Compound & Space group & Case & Theory & Result & experiment \\
\hline
orthorhombic CsAg$_2$Cl$_3$ & Immm, No. 71 & - & PBEsol & wavenumber of the lowest-lying optical phonon at the Brillouin zone centre (negative if imaginary) 28.86 1/cm & - \\
trigonal GeSi$_{10}$C & P3m1, No. 156 & (11$\bar{2}$0) biaxial strain, ε = +0.75% & MACE-MPA-0 (machine-learned potential) & volume per atom 19 A^3/atom & - \\
Ag2PbZrS2Se2 & C2 & - & PBEsol & formation enthalpy -0.6 eV atom⁻¹ & - \\
monoclinic ordered Mg$_{0.75}$Cd$_{0.25}$S$_{0.25}$Se$_{0.25}$Te$_{0.5}$ & Cm, No. 8 & at 3 GPa & HSE06 & theoretical direct gap E$_g$,dir 2.504 eV & - \\
orthorhombic Ba$_2$PbSrO$_4$ & Cmmm, No. 65 & - & MACE-MPA-0 (machine-learned potential) & bulk modulus 74 GPa & - \\
CSi2 & C2/m & - & HSE06 & theoretical E$_{gap}$ 0.0 eV & - \\
C40 tantalum disilicide & P6$_4$22, No. 181 & - & r2SCAN & volume per atom 14 A^3/atom & volume = 14.47 Å³/atom (diffraction) \\
trigonal ZrHfMo & P3m1, No. 156 & - & PBEsol+DMFT & largest screened d-shell local moment in the paramagnetic phase 0.085 μB; largest instantaneous d-shell moment m$_{inst}$ 1.756 μB; ratio of the quasiparticle effective mass to the band mass 1.046 & - \\